First-principles data

| crystal | symmetry | experimental value | functional | mean atomic volume [A^3/atom] |
|---|---|---|---|---|
| TiVGeC | P63mc | - | r²SCAN | 12.5 |
| ScCrCo2Sb2 | Pmn21 | - | r²SCAN | 17.8 |
| SrLaOsO$_{6}$ | P$\bar{3}$1c, trigonal | - | r²SCAN | 15.6 |
| Nb$_{3}$SI$_{6}$Br | P3m1, trigonal | - | r2SCAN+rVV10 | 30.2 |
| ScHf$_{5}$N$_{3}$ | C2/m, monoclinic | - | r²SCAN | 15.4 |
| Pt$_{3}$Ga$_{5}$Si | C2/c, monoclinic | - | r²SCAN | 17.1 |
| Ag$_{3}$P$_{11}$ | Cm, monoclinic | volume = 20.31 Å³/atom (diffraction) | r²SCAN | 20.5 |
| AuTeBr$_{8}$ | P$\bar{1}$, triclinic | volume = 33.77 Å³/atom (diffraction) | r2SCAN+rVV10 | 32.5 |
| La2Pd3Ge2 | C2/m | - | r²SCAN | 20.7 |
| C$_{8}$H$_{16}$N$_{2}$O$_{8}$S$_{2}$ | P$\bar{1}$, triclinic | volume = 9.32 Å³/atom (295 K, diffraction) | r2SCAN+rVV10 | 8.8 |
| YHf$_{3}$Rh$_{4}$ | R$\bar{3}$m, rhombohedral | - | r²SCAN | 18.6 |
| CaNi2SiP | I4mm | - | r²SCAN | 14.6 |